compound & symmetry & system & method & remark & result & lab value \\
\hline
CuNbO3 & R-3 & - & DFT (PBE) & - & density 5.759 g/cm³; lattice constant a 5.290 Å & - \\
CdCl2-type cobaltous chloride & - & - & vdW-DF-cx & - & calculated band gap 0.00 eV & optical gap 3.35 eV (single crystal, charge-transfer absorption edge) \\
Sn3GeSi2 & P3m1 & - & DFT (PBE) & doubtful & elastic constant C44 30.17 GPa; Poisson's ratio (Hill average) 0.256; Vickers hardness (empirical estimate) 4.608 GPa; longitudinal speed of sound in a polycrystal 4.444 km/s; transverse speed of sound in a polycrystal 2.546 km/s; elastic Debye temperature 275.7 K & - \\
LaSb2FeO6 & R3 & at 7.5 GPa & HSE03 & - & net moment 0.50 μB/atom & - \\
HfSnO4 & Cmmm & - & HSE06@PBE & - & calculated band gap 3.91 eV & - \\
alpha-SnSe & Pnma & +2.4% biaxial strain in the (100) plane & GLLB-SC & - & calculated band gap 1.39 eV & unstrained SnSe (orthorhombic GeS type, Pnma): band gap 0.9 eV \\
O9Pb3Sn2Zr & Cmmm & using the Pb3ZrTi2O9 cell parameters & DFT (r2SCAN) & doubtful & mean electron mass 0.30 m_e & - \\
Al4GaSb5 & R3m & - & DFT (LDA) & - & mean electron mass 0.08 m_e & - \\
Cd4Te5Zn & Imm2 & (001) biaxial strain, ε = -2% & DFT (r2SCAN) & - & longest distance from Te to its first shell of neighbours 2.834 Å; strain normal to the (001) plane 2.552 % & - \\
AlCu2InO4 & C2/m & - & DFT (r2SCAN) & - & volume 11.8 Å³/atom & - \\
Al2Y3 & P42/mnm & +2.4% [001] uniaxial strain & WC & - & density of states within about 0.4 eV of the Fermi level 1.200 states/eV per atom & - \\
GeSi & Cm & external pressure of 2 GPa & DFT (PBE) & - & longest distance from Ge to its first shell of neighbours 2.483 Å; change in volume -2.746 % & - \\
GaGe2SbTe5 & P3m1 & (0001) biaxial strain, ε = +3% & rev-vdW-DF2 & - & lattice constant a 4.320 Å; lattice constant c 16.15 Å; density 6.199 g/cm³; mean distance to the nearest neighbour 2.959 Å; shortest distance from Ga to its first shell of neighbours 2.826 Å; longest distance from Ga to its first shell of neighbours 3.111 Å & - \\
S8Sn2TiZr & - & atomically thin sheet & hybrid DFT (HSE06) & - & ionization energy 7.17 eV & - \\
GaNi2 & P63/mmc & - & SCAN & doubtful & density of states within about 0.2 eV of the Fermi level 0.466 states/eV per atom & - \\
GeTlY & Cmcm & - & MACE-MPA-0 (machine-learned potential) & - & lowest optical phonon at the zone centre (negative if imaginary) 31.39 cm⁻¹ & - \\